1. Cd2Zn3S5 (Cm): HSE theoretical maximum bandgap in the neighbourhood of the Fermi energy 2.643 eV, theoretical E_LUMO − E_HOMO 2.643 eV
2. ordered W₀.₅Mo₀.₅SSe, N-for-S substitution (NS) (next to 2 Mo and 1 W) in a sheet, 1 in 12: HSE12s theoretical maximum bandgap in the neighbourhood of the Fermi energy 1.087 eV, net spin magnetic moment per cell 1 Bohr magnetons, largest atomic spin magnetic moment 0.278 Bohr magnetons
3. ZnInYS₃ (Cmcm), Al-for-Zn substitution (AlZn), 1 in 6: HSE theoretical maximum bandgap in the neighbourhood of the Fermi energy 2.275 eV, theoretical E_LUMO − E_HOMO 0.000 eV
4. BeGeAs2 (I-42d), Se substituting for As, 1 in 20: GGA-PBEsol theoretical maximum bandgap in the neighbourhood of the Fermi energy 0.518 eV, theoretical E_LUMO − E_HOMO 0.000 eV
5. NbBiBa₂O₆ (R3): DSH theoretical maximum bandgap in the neighbourhood of the Fermi energy 4.830 eV, theoretical E_LUMO − E_HOMO 4.830 eV [lab value: NbBiBa2O6 (double perovskite, R-3): band gap = 2.8 eV (film, 300 K, UV-vis-NIR absorption)]
6. rhombohedral InSe: mBJ theoretical maximum bandgap in the neighbourhood of the Fermi energy 1.233 eV, theoretical E_LUMO − E_HOMO 1.233 eV [lab value: band gap = 1.25 eV (γ, single crystal, 298 K, PL peak energy, exfoliated multilayer flake about 20 nm thick, photoluminescence)]
7. CaCs₂I₄ (I4/mmm), Cl-for-I substitution (ClI) (2-fold site), 1 in 20: DD-r²SCANH theoretical maximum bandgap in the neighbourhood of the Fermi energy 6.356 eV, theoretical E_LUMO − E_HOMO 6.356 eV
8. MgSr₂PoO₆ (C2/m), Bi-for-Po substitution (BiPo), 1 in 4: HSE (remark: doubtful: a hybrid seldom loses a moment, so this one has probably kept a false state from its start) theoretical maximum bandgap in the neighbourhood of the Fermi energy 2.614 eV, theoretical E_LUMO − E_HOMO 0.000 eV, net spin magnetic moment per cell 0.000 Bohr magnetons, largest atomic spin magnetic moment 0.000 Bohr magnetons